Calculated properties

Q: What does HSE give for Ca<sub>2</sub>GaSbN<sub>4</sub> in Pmn2<sub>1</sub>?
A: The calculated E<sub>gap</sub> is 2.10 eV.

Task: estimate the HSE result for BaIn<sub>4</sub>Se<sub>7</sub> in Pmn2<sub>1</sub>.
Answer: calculated E<sub>gap</sub> 2.07 eV

Task: estimate the r²SCAN result for thorium tungstate in C2/c.
Answer: calculated E<sub>gap</sub> 4.41 eV

Q: What does HSE give for β-bismuth ferrite in Pnma?
A: The calculated E<sub>gap</sub> is 2.94 eV.

Task: estimate the r²SCAN result for Cu<sub>5</sub>Au<sub>6</sub>In in P2/m.
Answer: calculated E<sub>gap</sub> 0.00 eV

Task: estimate the DD-r2SCANH with spin-orbit coupling result for KGaTe2 in I-42d.
Answer: calculated E<sub>gap</sub> 2.48 eV

In the lab, Ba2ZnTeO6 (12-layer polytype, R-3m) shows a band gap of 3.52 eV (powder, UV-visible absorption).
Task: estimate the r2SCANh result for Ba<sub>2</sub>ZnTeO<sub>6</sub> in C2/m.
Answer: calculated E<sub>gap</sub> 3.82 eV

Q: What does HSE give for Sn<sub>2</sub>Sb<sub>2</sub>Se<sub>5</sub> in P-3m1?
A: The calculated E<sub>gap</sub> is 0.38 eV.

In the lab, Bi2GeO5 (orthorhombic, Cmc21) shows an optical gap of 3.35 eV (powder, nanostructure, from absorption edge near 370 nm, nanosheet microflowers, UV-vis diffuse reflectance).
Q: What does HSE give for Bi<sub>2</sub>GeO<sub>5</sub> in Cmc2<sub>1</sub>?
A: The calculated E<sub>gap</sub> is 3.76 eV.

Task: estimate the DD-RSH-CAM with spin-orbit coupling result for Mg<sub>2</sub>CdTeS<sub>2</sub> in Cmc2<sub>1</sub>.
Answer: calculated E<sub>gap</sub> 3.72 eV

Q: What does PBE0 give for ZnHfO<sub>3</sub> in R-3?
A: The calculated E<sub>gap</sub> is 6.42 eV.

Task: estimate the DD-RSH-CAM with spin-orbit coupling result for cubic spinel cadmium indate.
Answer: calculated E<sub>gap</sub> 3.61 eV

Task: estimate the HSE result for CdBe<sub>2</sub>Se<sub>3</sub> in Cmc2<sub>1</sub>.
Answer: calculated E<sub>gap</sub> 3.44 eV

Task: estimate the HSE result for MnPtO4 in I41md.
Answer: calculated E<sub>gap</sub> 1.33 eV

Task: estimate the HSE result for Li2B2S5 in Cmcm.
Answer: calculated E<sub>gap</sub> 3.47 eV

Task: estimate the r2SCAN+rVV10 result for Mn<sub>4</sub>H<sub>7</sub> in P2<sub>1</sub>/m.
Answer: calculated E<sub>gap</sub> 0.97 eV